Calculated properties

| formula | symmetry | theory | remark | volume per atom [Å^3/atom] | experimental value |
|---|---|---|---|---|---|
| RuTaN | P4/nmm | PBE | - | 12 | - |
| GeSiO4 | Pmn21 | PET-OMat-S (machine-learned potential) | - | 9 | - |
| Mg2PBr | P-6m2 | PET-OMAD-S+D3(BJ) (machine-learned potential) | - | 23 | - |
| luzonite-type Ga3InP4 | - | GFN1-xTB (tight binding) | - | 23 | - |
| lanthanum nickel borocarbide | I4/mmm | MACE-MPA-0 (machine-learned potential) | - | 12 | - |
| SnPb4Se5 | I4/mmm | PET-OMat-S (machine-learned potential) | - | 30 | - |
| olivine lithium iron arsenate | - | CHGNet 0.3.0 (machine-learned potential) | not the ground state | 12 | - |
| CoFeB | Ima2 | PBE | - | 9 | - |
| AlGa4PAs4 | Imm2 | r2SCAN | - | 22 | - |
| Heusler SnMgNi2 | - | SevenNet-0 (machine-learned potential) | - | 15 | volume = 14.17 Å³/atom (diffraction) |
| Al3Ga2InP6 | Cm | PBE | - | 22 | - |
| GaAl3O6 | Cm | WC | - | 10 | - |
| Pt2Zr2SiGe3 | Pmm2 | MACE-MPA-0 (machine-learned potential) | - | 17 | - |
| Ag | Fm-3m | r²SCAN+D3(BJ)-ATM | - | 17 | volume = 17.05 Å³/atom (293 K, diffraction) |
| platinum | - | SCAN | - | 15 | volume = 15.09 Å³/atom (diffraction) |
| NbWCr2N2 | P4/nmm | PBE | - | 11 | - |
| SnPb3S4 | Cmmm | r2SCAN | - | 26 | - |
| titanium nitride | - | LDA | - | 9 | volume = 9.51 Å³/atom (diffraction) |
| rock-salt tin monoselenide | Fm-3m | PET-OMAD-S (machine-learned potential) | - | 26 | volume = 27.27 Å³/atom (diffraction) |
| rock-salt lithium bromide | - | PBEsol | - | 20 | volume = 20.81 Å³/atom (diffraction) |
| 3R-CuLaO2 | - | PBEsol | - | 18 | volume = 18.10 Å³/atom (diffraction) |
| KCsGeF6 | P3m1 | PBEsol | - | 17 | - |
| SnSi7 | Cmm2 | PBEsol | - | 23 | - |
| HfSnSiGeO8 | I-4 | PBEsol | - | 10 | - |
| Si2GeO6 | C2 | r2SCAN | - | 13 | - |
| Al4ZrBaSi4 | P2/m | PBE | - | 21 | - |
| In2GaP2As | Imm2 | PET-OMAD-S (machine-learned potential) | - | 24 | - |
| GaSc3O6 | R3 | MACE-MPA-0 (machine-learned potential) | - | 11 | - |
| Zn3CdMg2O6 | Cm | PBE+D3 | - | 13 | - |
| Ga2In2P2SbAs | Cm | PET-OMAD-S+D3(BJ) (machine-learned potential) | - | 25 | - |
| AgLiS | P42/mmc | PBEsol | - | 17 | - |
| Ga2In3N2As3 | Cm | MACE-MPA-0 (machine-learned potential) | - | 21 | - |